Simulation summary

Sr3Sn4Sb (I4/mcm), K_Sr (11-fold site), 1 out of 12 by HISS -> density of states within about 0.4 eV of the Fermi energy 0.423 states/eV per atom
ferrite (elemental iron) by r2SCAN meta-GGA -> density of states within about 0.4 eV of the Fermi energy 0.777 states/eV per atom, spin polarisation near the Fermi level -64.77 %, highest spin moment of any atom 2.714 μ_B [expt.: ordered moment 2.2 μB (for Fe, by neutron scattering)]